First-principles data

compound & space group & case & theory & remark & highest Γ-point phonon frequency [1/cm] & lab value \\
\hline
Na2SrPbCl6 & R3 & - & r2SCAN & without LO-TO splitting & 221 & - \\
Al$_2$InO$_6$Y & R-3, rhombohedral & - & PBEsol & without LO-TO splitting & 659 & - \\
HgTe & F-43m, cubic & under biaxial strain of -3% in the (001) plane & LDA & without LO-TO splitting & 128 & HgTe (zinc blende, F-43m): highest zone-centre phonon = 116 cm⁻¹ (film, 1.5 K, resonant Raman scattering) \\
CsNaOsO4 & I-4 & -0.5% biaxial strain in the (100) plane & r2SCAN & without LO-TO splitting & 899 & - \\
RuPSe & P21/c & at 6 GPa & r2SCAN & without LO-TO splitting & 404 & - \\
BiSe$_3$Tl & R3m, rhombohedral & - & rVV10 & without LO-TO splitting & 155 & - \\
Si$_5$Sr$_3$ & P-62m, hexagonal & - & HSE06 & without LO-TO splitting & 456 & - \\
AgInMn$_2$Te$_4$ & I-42m, tetragonal & under biaxial strain of +1.5% in the (001) plane & r2SCAN & without LO-TO splitting & 186 & - \\